DFT results

[optB88-vdW] NiAs-type nickel bismuthide: volume = 20 Å³ per atom
[RPBE+D3] wurtzite aluminum nitride: volume = 11 Å³ per atom [observed: volume 10.43 Å³/atom (diffraction)]
[PBEsol] IrRhAl2 in P4/mmm: volume = 13 Å³ per atom
[PET-MAD-S 1.6+D3(BJ) (machine-learned potential)] Cu₂GaInTe₄ in I4̄, no. 82, uniaxial strain ε = +1.5% along [001]: volume = 28 Å³ per atom